[MS2] MoTe2, sheet, -0.5% biaxial strain in its plane: theoretical smallest direct gap = 1.290 eV
[HSEsol] InB2N2P (Cm): theoretical smallest direct gap = 2.257 eV
[PBE] SrZrN2 (R-3m), (0001) plane strained biaxially by -2.4%: theoretical smallest direct gap = 0.683 eV
[GFN1-xTB (tight binding)] W2MoS6, isolated sheet, uniaxially strained in-plane by +0.8%, normal to a shortest lattice vector: theoretical smallest direct gap = 1.820 eV
[GW (G0W0@PBE)] NaSnN (P63mc), -3% [0001] uniaxial strain: theoretical smallest direct gap = 1.847 eV
[PBE] InGa2Al3N6 (Cm), (010) plane strained biaxially by +2.4%: theoretical smallest direct gap = 1.554 eV
[revPBE] HfNI, isolated sheet: theoretical smallest direct gap = 2.231 eV
[HSE06] Ga2ScInO6 (R3): theoretical smallest direct gap = 4.591 eV
[HSE06] Na2YAuBr6 (Fm-3m), lattice parameters set to Na2YAuCl6 values: theoretical smallest direct gap = 3.489 eV
[PBEsol] Cu4ICl3 (P-43m), (111) plane strained biaxially by -1%: theoretical smallest direct gap = 0.580 eV
[PBEsol] Ba2ZrTiO6 (Pmm2): theoretical smallest direct gap = 2.686 eV
[PBEsol] cubic FeS2: theoretical smallest direct gap = 0.366 eV
[SCAN] HfZrTi2Se8 (P2/m) (remark: doubtful: the gap is so narrow that the bands may be crossed or inverted): theoretical smallest direct gap = 0.108 eV
[r2SCAN] GeZrO4 (Pmmn): theoretical smallest direct gap = 1.875 eV
[rev-vdW-DF2] WMoSe4 (P-6m2): theoretical smallest direct gap = 1.287 eV [measured: WMoSe4 (alloy, P63/mmc): smallest direct gap = 1.6 eV (80 K, reflectance)]
[PBE] SnGeC14 (P-4m2), +1% biaxial strain in the (001) plane, other dimensions held: theoretical smallest direct gap = 1.822 eV